Simulation summary

Within DFT (PBEsol), Ru5NiSi6 (space group C2/m, #12) (+2% uniaxial strain parallel to [010]) is found to have a mean atomic volume of 12.3 Å³/atom.
Cs2InCl5 (space group P4/mmm, #123) was studied in SevenNet-l3i5 (machine-learned potential), where its mean atomic volume equals 38.4 Å³/atom.
Within DFT (r2SCAN), Co4PtAl5 (space group P4/mmm, #123) is found to have a mean atomic volume of 11.9 Å³/atom.
Within DFT (PBEsol), NbTa3Co7Cu (space group P3m1, #156) is found to have a mean atomic volume of 12.3 Å³/atom.
In3AuAl3Ge2 (space group P-62m, #189) (under biaxial strain of -2.4% in the (10-10) plane) was studied in DFT (r2SCAN), where its mean atomic volume equals 19.7 Å³/atom.
Within DFT (r2SCAN), WV2C (space group Cmcm, #63) is found to have a mean atomic volume of 11.3 Å³/atom.
Ba5V5O14 (space group P-3m1, #164) (under biaxial strain of +1.5% in the (0001) plane) was studied in DFT (PBEsol) (remark: doubtful), where its mean atomic volume equals 14.4 Å³/atom.
Within rVV10, CH2ClI (space group Pna21) (at 2 GPa) is found to have a mean atomic volume of 17.0 Å³/atom. In the lab, CH2ClI (Pna21) at ambient pressure shows a volume of 20.71 Å³/atom (180 K, diffraction).
Within rev-vdW-DF2, Sc2Si4O11 (space group P-1, #2) is found to have a mean atomic volume of 14.6 Å³/atom.
Heusler TiCo2Al (+2% uniaxial strain parallel to [001]) was studied in SevenNet-0 (machine-learned potential), where its mean atomic volume equals 12.4 Å³/atom.
Within DFT (PBEsol), TiSn3S7Se (space group R3m, #160) (-1% uniaxial strain parallel to [0001]) is found to have a mean atomic volume of 22.6 Å³/atom.
Within DFT (r2SCAN), In2Al2SeS3 (space group Cm, #8) (ordered Cm structure with 60% unlike-atom pairs) is found to have a mean atomic volume of 26.2 Å³/atom.